Calculated properties

At the HSE12s level, Cs2Te5 (C2/m, No. 12) shows a theoretical smallest direct gap of 1.359 eV.

According to PBEsol+DMFT, Hf3TiPt6 (Amm2, No. 38) has a largest lasting moment of a d shell in the paramagnet of 0.118 μB, a largest instantaneous moment of a d shell of 1.552 μB and a mass enhancement of the quasiparticles of 1.040.

At the r²SCAN level, sulvanite-type NbCu3Te4 shows a formation energy of -0.37 eV per atom.

At the GGA-PBEsol level, K4Pt2Te3Se (Cm, No. 8) (remark: doubtful) shows a mean electron effective mass of 0.39 electron masses.

According to r²SCAN, 4H-Ag (P63/mmc) (-1% uniaxial strain along [11-20]) has a density of states within about 0.2 eV of the Fermi level of 0.263 states/eV per atom, a mean Fermi velocity of 14.42 10⁵ m/s, an energy relative to the unstrained cell of 0.260 meV/atom and a uniaxial stress, positive in tension of -0.841 GPa.

According to MGGAC, SrCaFeH6 (F-43m) has a mean electron effective mass of 1.25 electron masses.

According to r²SCAN, PtGeF4 (Pmn21, No. 31) has a volume of 14.8 Å³ per atom.

According to PET-MAD-S 1.6 (machine-learned potential), AuCdAlTe3 (Cm, No. 8) has a volume of 31.7 Å³ per atom.

According to MACE-MPA-0 (machine-learned potential), TiFeCoIn (F-43m, No. 216) (remark: without LO-TO splitting) has a highest zone-center phonon frequency of 222 cm⁻¹.

At the GGA-PBEsol level, SnNi5 (P-62m, No. 189) shows a transverse speed of sound in a polycrystal of 2.699 km/s and an elastic Debye temperature of 397.2 K.

According to MS2, SbAlPAs (Cm, No. 8) (remark: doubtful: it includes the strain energy of another functional's geometry) has a formation energy of -0.13 eV per atom.

According to DFT-LDA, Al3Ga3S6TeSe2 (Cm, No. 8) (+2% biaxial strain in the (001) plane) has a hole mass (harmonic mean over directions) of 0.791 m_e.

According to AM05, Sn3Ga (Pm-3m) (on the lattice of Cu3Ga) has a density of states within about 0.2 eV of the Fermi level of 0.386 states/eV per atom.

According to r²SCAN, Au2Nb2SeS5 (Cm) has a density of 7.161 g/cm³, a mean distance to the nearest neighbour of 2.473 Å, a lattice constant a of 14.33 Å, a lattice constant b of 3.423 Å, a lattice constant c of 7.743 Å and a β of the conventional cell of 90.37 °.

When W2B (I4/mcm) at ambient pressure is measured, the band gap is 0 eV (a metal, no gap). At the HISS+SOC level, W2B (I4/mcm, No. 140) (at 3 GPa) shows a theoretical band gap of 0.00 eV.

At the DD-RSH-CAM level, ZnGa2S2TeSe (P1) shows a theoretical band gap of 2.69 eV.

According to r²SCAN+D3(BJ), TiSe3 (Cmcm, No. 63) (-2.4% biaxial strain in the (010) plane) has a density of states within about 0.2 eV of the Fermi level of 0.159 states/eV per atom, an energy relative to the unstrained cell of 11.46 meV/atom and a mean in-plane stress, positive in tension of -3.217 GPa.

At the r²SCAN+D4 level, C4H8N10O8 (P-1) (at 1 GPa) (remark: doubtful) shows a hole mass (harmonic mean over directions) of 5.169 m_e.

At the DD-r²SCANH level, GaAl6BN8 (P3m1, No. 156) (on the lattice of InAl6BN8) shows a theoretical smallest direct gap of 5.419 eV.

According to DFT-LDA, PuTl3 (Pm-3m) (+4.5% biaxial strain in the (111) plane, other dimensions held) has a theoretical band gap of 0.00 eV.

At the DFT-LDA level, B5AlN4P2 (R3, No. 146) (+0.5% biaxial strain in the (0001) plane) shows a hole mass (harmonic mean over directions) of 0.895 m_e.

At the mBEEF level, TiTa4Fe5 (P4/mmm) (+1.2% biaxial strain in the (001) plane) (remark: doubtful) shows a density of states within about 0.2 eV of the Fermi level of 0.627 states/eV per atom, a spin polarisation near the Fermi level of 55.45 % and a largest spin moment on one atom of 1.515 μB.

At the PET-OMat-S (machine-learned potential) level, InAl7As7P (Cm, No. 8) shows a bulk modulus of 66 GPa.

According to HSE06+D3, C14H4Se12 (P21, No. 4) (remark: doubtful: two programs disagree under rVV10) has a mean electron effective mass of 3.74 electron masses.